Computed values

DFT (PBEsol) run on Rb3SbTe3 in R3m, rhombohedral, fixed Cs3SbTe3 cell finished: computed E_g (direct) = 1.012 eV
DSH run on HfSi5C6 in R3, +3% biaxial strain in the (0001) plane finished: computed E_g (direct) = 3.230 eV
HSE03 run on BaLuO6Br in P312, at 3 GPa finished: computed E_g (direct) = 2.756 eV
HSE06 hybrid DFT run on ZnAg2SiS4 in Pc, monoclinic, ε_biax = +3% in the (010) plane finished: computed E_g (direct) = 2.867 eV, E_strained − E_unstrained = 11.17 meV per atom, avg. in-plane stress (+ = tension) = 2.744 GPa [measured: unstrained ZnAg2SiS4 (Pc): optical gap 3.28 eV]
DFT (PBEsol) run on AuGaSiSe4 in I-4 finished: computed E_g (direct) = 1.073 eV
DD-r²SCANH run on TlGaSSe in C2/m, -3% uniaxial strain along [100] finished: computed E_g (direct) = 1.568 eV
DFT (PBEsol) run on Fr2BaSrF6 in Fm-3m finished: computed E_g (direct) = 5.465 eV
r²SCAN0 run on Al3In2P5 in I-4m2, tetragonal finished: computed E_g (direct) = 3.279 eV
DD-RSH-CAM run on hexagonal CdSe finished: computed E_g (direct) = 1.691 eV [measured: band gap 1.7 eV (300 K)]
DFT-LDA run on β-PbO finished: computed E_g (direct) = 2.202 eV [measured: PbO (P4/nmm): smallest direct gap 2.84 eV (300 K, optical absorption)]
HSE06 hybrid DFT run on ScSbO4 in Cmmm, orthorhombic, +0.8% [010] uniaxial strain finished: computed E_g (direct) = 3.395 eV
optB86b-vdW run on HgCu2SiSTe2Se in Cm, monoclinic (remark: doubtful: the gap is so narrow that the bands may be crossed or inverted) finished: computed E_g (direct) = 0.165 eV
DFT-LDA run on 4H-SnS2 in P63mc, +0.75% shear strain between [1-100] and [11-20] finished: computed E_g (direct) = 1.454 eV [measured: unstrained SnS2 (CdI2 type, P-3m1): smallest direct gap 2.88 eV (single crystal, forbidden direct transitions, optical absorption)]
HSE06 hybrid DFT run on SnGe5 in P3m1, trigonal, external pressure of 4.5 GPa (remark: doubtful) finished: computed E_g (direct) = 0.210 eV
HSE06 hybrid DFT run on Al2Ca2Se5 in Ima2, orthorhombic finished: computed E_g (direct) = 1.512 eV, m_h* (harmonic average over directions) = 0.514 m0
GW (G0W0 from r²SCAN) run on In2GaAlP4 in R3m finished: computed E_g (direct) = 1.946 eV
HSE06 hybrid DFT run on 3C-SiC in F-43m, cubic, ε_biax = +4.5% in the (111) plane finished: computed E_g (direct) = 5.240 eV [measured: unstrained SiC (cubic, F-43m): smallest direct gap 6.0 eV (300 K)]
PBE0 run on AgCaP in P63/mmc, hexagonal finished: computed E_g (direct) = 1.493 eV
HSE06 hybrid DFT run on β-Ga2O3 in C2/m, monoclinic finished: computed E_g (direct) = 4.206 eV [measured: smallest direct gap 4.9 eV (β, ARPES)]
HLE17 run on Al2AgAsTe2 in I-4m2, tetragonal finished: computed E_g (direct) = 1.400 eV
DD-PBE0 run on CuAu-ordered GaAlAs2 in P-4m2 finished: computed E_g (direct) = 1.574 eV
HSE06 hybrid DFT run on SnSi7 in P-4m2, -0.5% biaxial strain in the (001) plane finished: computed E_g (direct) = 0.939 eV
HSE06 hybrid DFT run on CuKO in I4/mmm, tetragonal, ε_biax = -3% in the (001) plane finished: computed E_g (direct) = 2.958 eV, E_strained − E_unstrained = 9.405 meV per atom, avg. in-plane stress (+ = tension) = -2.661 GPa
GW (G0W0 from HSE06) run on Li2H6PtO6 in P-3, -2.25% biaxial strain in the (0001) plane, other dimensions held finished: computed E_g (direct) = 6.140 eV
CAM-B3LYP run on Mg2SCl2 in P-3m1, trigonal finished: computed E_g (direct) = 8.389 eV
B3LYP run on Sr2Sc2O5 in P4/mmm finished: computed E_g (direct) = 3.870 eV
LAK run on tetragonal InAgSe2, ε_biax = +1.5% in the (110) plane finished: computed E_g (direct) = 0.756 eV [measured: unstrained InAgSe2 (chalcopyrite, I-42d): band gap 1.24 eV (300 K)]
DD-r²SCANH run on GeC in P42/mnm finished: computed E_g (direct) = 3.437 eV
HSE06 hybrid DFT run on Al5NP4 in Imm2, orthorhombic finished: computed E_g (direct) = 1.258 eV
HSE06 hybrid DFT run on thortveitite-type Sc2Ge2O7 in C2/m, +0.75% biaxial strain in the (100) plane finished: computed E_g (direct) = 6.356 eV, E_strained − E_unstrained = 0.924 meV per atom, avg. in-plane stress (+ = tension) = 1.584 GPa
HSE06 hybrid DFT run on HfSiO4 in F-43m, cubic (remark: doubtful: two programs disagree under PBEsol) finished: computed E_g (direct) = 6.359 eV
HSE03 run on CuRbTe in P63/mmc, hexagonal, fixed KCuTe cell finished: computed E_g (direct) = 1.669 eV